First-principles data

alpha-quartz SiO2 ((0001)-plane biaxial strain: -2.4%) was studied in PBE, where its atomic volume equals 13 Å3/atom. In the lab, unstrained SiO2 (P3121) shows a volume of 12.56 Å³/atom (diffraction).
Within PBE+U, NaTi4Ni3O12 (space group Im-3) is found to have an a-axis lattice constant of 7.457 angstrom.
Within SevenNet-l3i5 (machine-learned potential), BeAg4O6 (space group R-3m) (remark: without LO-TO splitting) is found to have an ω_max(Γ) of 544 cm^-1.
CdHgS2 (space group Cm) was studied in MACE-MPA-0+D3(BJ) (machine-learned potential), where its atomic volume equals 26 Å3/atom.